[DFT-HSE06] Sn₂YO₃Cl (P4/nmm, tetragonal): computed energy band gap = 1.68 eV
[DFT-HSE06] Ga₂InZnAs₃Te (Pmn2₁, orthorhombic): computed energy band gap = 0.99 eV
[DFT-HSE06] ScMg₆AgS₈ (Fm3̄m, cubic): computed energy band gap = 3.10 eV
[DFT-HSE06] UCuCsTeSe₂ (Cmcm, orthorhombic): computed energy band gap = 1.68 eV
[QSGW] ZnK₄As₂ (R3̄m, rhombohedral): computed energy band gap = 2.60 eV
[r2SCANh] Sn₈CuCs₇I₈O₄₈ (P3, trigonal): computed energy band gap = 1.68 eV
[DFT-HSE06] Li2HgAl2S5 (C2): computed energy band gap = 3.36 eV
[DFT-r2SCAN] Lu₇CmMo₁₂O₄₈ (P1, triclinic): computed energy band gap = 3.41 eV
[DFT-HSE06] MoIn₃₁O₃₂ (P4mm, tetragonal): computed energy band gap = 1.04 eV
[DFT-r2SCAN] Au₂Ti₂BN (P3̄m1, trigonal): computed energy band gap = 0.00 eV
[DFT-r2SCAN] ZnSrNaSiC₆ (P3m1, trigonal): computed energy band gap = 0.00 eV
[G0W0 with spin-orbit coupling] CdBeS2 (I-42d): computed energy band gap = 3.96 eV
[DFT-r2SCAN] FeSn3 (Cmce): computed energy band gap = 0.00 eV
[DD-r2SCANH with spin-orbit coupling] AlZnAsS (R3m, rhombohedral): computed energy band gap = 2.55 eV
[G0W0 with spin-orbit coupling] Ga₂SrTe₄ (Cccm, orthorhombic): computed energy band gap = 1.23 eV [expt.: Ga2SrTe4 (I4/mcm): band gap 0.93 eV (powder, 295 K, diffuse reflectance)]
[DFT-HSE06] MoVLiS₄ (Pmma, orthorhombic): computed energy band gap = 1.34 eV
[DFT-r2SCAN] AgV₄Ti (P4/nmm, tetragonal): computed energy band gap = 0.00 eV
[DFT-r2SCAN] Nb₈TiC₆As₄ (P2/m, monoclinic): computed energy band gap = 0.00 eV
[DFT-HSE06] AlSnF7 (Imma): computed energy band gap = 7.41 eV
[DFT-r2SCAN] Ga₆MoTi (Cmmm, orthorhombic): computed energy band gap = 0.00 eV
[G0W0 with spin-orbit coupling] WCsS₃ (C2/m, monoclinic): computed energy band gap = 2.42 eV
[DFT-HSE06] zinc-blende InSb (F-43m): computed energy band gap = 0.37 eV [expt.: band gap 0.18 eV (cubic, 300 K)]
[DFT-r2SCAN] PdLaAsO (P4/nmm, tetragonal): computed energy band gap = 0.00 eV
[DD-RSH-CAM with spin-orbit coupling] gahnite (Al₂ZnO₄): computed energy band gap = 7.92 eV
[DFT-HSE06] Al₄HgMg₉Se₁₆ (C2, monoclinic): computed energy band gap = 2.84 eV
[r2SCAN+rVV10] Os₂TaLu (Fm3̄m, cubic): computed energy band gap = 0.00 eV
[DFT-HSE06] Ag₂S (Cmcm, orthorhombic): computed energy band gap = 1.68 eV [expt.: Ag2S (P21/c): band gap 1.1 eV]
[DFT-HSE06] Ba₁₂TiO₂₀ (P4/nmm, tetragonal): computed energy band gap = 2.94 eV
[DFT-HSE06] NaSm2IrO6 (P21/c) (remark: 4f levels left out): computed energy band gap = 1.33 eV
[DFT-r2SCAN] ZnMg₃O₄ (I4/mmm, tetragonal): computed energy band gap = 3.29 eV
[DFT-HSE06] Be₄PoSe₃ (P3m1, trigonal): computed energy band gap = 1.75 eV
[DFT-HSE06] Be₇O₆S (R3, rhombohedral): computed energy band gap = 6.57 eV